Computed values

trigonal GeSi<sub>2</sub> in P-3m1, +1.2% uniaxial strain along [1-100] by PET-MAD-S 1.6 (machine-learned potential) => lowest optical phonon at the zone centre (negative if imaginary) 75.71 cm⁻¹
tetragonal Mn<sub>2</sub>Co<sub>3</sub>Ni<sub>3</sub> intermetallic in P-4m2 by MACE-MPA-0 (machine-learned potential) => lowest optical phonon at the zone centre (negative if imaginary) 146.4 cm⁻¹
1T-PtSe<sub>2</sub> in P-3m1, +2.4% biaxial strain in the (0001) plane by LDA => lowest optical phonon at the zone centre (negative if imaginary) 156.8 cm⁻¹
rhombohedral Zn<sub>2</sub>HfSiO<sub>6</sub> in R3 by MACE-MPA-0 (machine-learned potential) => lowest optical phonon at the zone centre (negative if imaginary) 65.96 cm⁻¹
trigonal Cd<sub>2</sub>SSe in P3m1 by PBE => lowest optical phonon at the zone centre (negative if imaginary) 34.61 cm⁻¹
hexagonal BaZrSe<sub>3</sub>, at 1 GPa by PBE => lowest optical phonon at the zone centre (negative if imaginary) -47.71 cm⁻¹
rhombohedral TiCuAl<sub>2</sub> intermetallic in R3m by PET-OMat-S (machine-learned potential) => lowest optical phonon at the zone centre (negative if imaginary) 86.51 cm⁻¹
tetragonal calcium zirconium osmium oxide Ca<sub>3</sub>ZrOsO<sub>7</sub> in I4mm by SevenNet-0 (machine-learned potential) => lowest optical phonon at the zone centre (negative if imaginary) -110.8 cm⁻¹
zinc mercury bromide ZnHgBr<sub>4</sub>, 2D sheet, +1.2% biaxial strain in its plane by PET-MAD-S 1.6 (machine-learned potential) => lowest optical phonon at the zone centre (negative if imaginary) 35.28 cm⁻¹
orthorhombic gallium aluminum arsenide GaAl<sub>3</sub>As<sub>4</sub> in Amm2, +1.5% uniaxial strain along [100] by PBEsol => lowest optical phonon at the zone centre (negative if imaginary) 63.07 cm⁻¹
monoclinic lithium lead oxide Li<sub>2</sub>PbO<sub>3</sub> in C2/c by PBEsol => lowest optical phonon at the zone centre (negative if imaginary) 83.23 cm⁻¹
orthorhombic lead hafnium tin sulfide Pb<sub>3</sub>HfSn<sub>2</sub>S<sub>9</sub> in Cmmm by PET-MAD-S 1.6 (machine-learned potential) => lowest optical phonon at the zone centre (negative if imaginary) -134.6 cm⁻¹
rhombohedral Ag<sub>3</sub>SbO<sub>3</sub> in R3c by MACE-MPA-0 (machine-learned potential) => lowest optical phonon at the zone centre (negative if imaginary) 37.16 cm⁻¹
Ac2ZnGe in Fm-3m by PBEsol => lowest optical phonon at the zone centre (negative if imaginary) 93.52 cm⁻¹
AlB2-type HfB<sub>2</sub> by PET-OMat-S (machine-learned potential) => lowest optical phonon at the zone centre (negative if imaginary) 438.4 cm⁻¹
tetragonal barium aluminum tantalum oxide Ba<sub>2</sub>AlTaO<sub>6</sub> in P4/mmm by SevenNet-0+D3(BJ) (machine-learned potential) => lowest optical phonon at the zone centre (negative if imaginary) 99.45 cm⁻¹
rhombohedral InBN<sub>2</sub> in R3m by PBE => lowest optical phonon at the zone centre (negative if imaginary) 105.0 cm⁻¹
rock-salt ScSb, -1% uniaxial strain along [001] by LDA => lowest optical phonon at the zone centre (negative if imaginary) 226.5 cm⁻¹
BiSbSe<sub>2</sub>Te, 2D sheet, +3% biaxial strain in its plane by MACE-MPA-0 (machine-learned potential) => lowest optical phonon at the zone centre (negative if imaginary) 39.38 cm⁻¹
ilmenite-type LiTaO3 in R-3 by PBEsol => lowest optical phonon at the zone centre (negative if imaginary) 115.4 cm⁻¹
Li8RhO6 in P63cm by MACE-MPA-0 (machine-learned potential) => lowest optical phonon at the zone centre (negative if imaginary) 92.48 cm⁻¹
anatase TiO2 in I41/amd, +4.5% shear strain between [100] and [001] by PBEsol => lowest optical phonon at the zone centre (negative if imaginary) 139.7 cm⁻¹, mean electronic relative permittivity 6.719, long-wavelength refractive index (mean over directions) 2.592; vs expt.: unstrained TiO2 (anatase, I41/amd): electronic permittivity = 6.25 (at 600 nm), refractive index = 2.5612 (at 589.3 nm)
cubic ruthenium nickel silicide RuNiSi in F-43m by PBE => lowest optical phonon at the zone centre (negative if imaginary) 209.1 cm⁻¹
trigonal lutetium fluoride LuF<sub>3</sub> in P-3m1 by PBEsol => lowest optical phonon at the zone centre (negative if imaginary) 144.1 cm⁻¹, mean electronic relative permittivity 2.413, long-wavelength refractive index (mean over directions) 1.553, birefringence (extraordinary less ordinary index) 0.000; vs expt.: LuF3 (Pnma): electronic permittivity = 2.529 (along a, 295 K, polarized infrared reflectance), refractive index = 1.525 (at 589 nm)
hexagonal AlBNP in P-6m2 by rVV10 (remark: doubtful: it relaxed to a cell whose proportions differ from the given one's by over 8%) => lowest optical phonon at the zone centre (negative if imaginary) 42.86 cm⁻¹
orthorhombic Mn<sub>5</sub>FeSn<sub>2</sub> intermetallic in Amm2 by SevenNet-0 (machine-learned potential) => lowest optical phonon at the zone centre (negative if imaginary) 58.68 cm⁻¹
ZrTaHf2N4 in R-3m by PET-OMAD-S (machine-learned potential) => lowest optical phonon at the zone centre (negative if imaginary) 90.69 cm⁻¹
β-quartz SiO<sub>2</sub>, +1.5% biaxial strain in the (10-10) plane by MACE-MPA-0 (machine-learned potential) => lowest optical phonon at the zone centre (negative if imaginary) 16.09 cm⁻¹
tetragonal BaTiO<sub>3</sub>, -0.5% biaxial strain in the (100) plane by PBEsol => lowest optical phonon at the zone centre (negative if imaginary) -139.0 cm⁻¹, mean electronic relative permittivity 6.263, long-wavelength refractive index (mean over directions) 2.502; vs expt.: unstrained BaTiO3 (P4mm): electronic permittivity = 5.8 (square of refractive index), refractive index = 2.4 (average index)
rhombohedral Pb<sub>2</sub>SSe in R-3m, -0.75% biaxial strain in the (0001) plane by PBE => lowest optical phonon at the zone centre (negative if imaginary) 33.70 cm⁻¹
hexagonal molybdenum ruthenium nitride Mo<sub>2</sub>RuN<sub>3</sub> in P-6m2 by PBEsol => lowest optical phonon at the zone centre (negative if imaginary) -183.9 cm⁻¹
cubic CsO<sub>4</sub>Cl in F-43m, +1.6% biaxial strain in the (001) plane by PET-MAD-S 1.6 (machine-learned potential) => lowest optical phonon at the zone centre (negative if imaginary) 52.01 cm⁻¹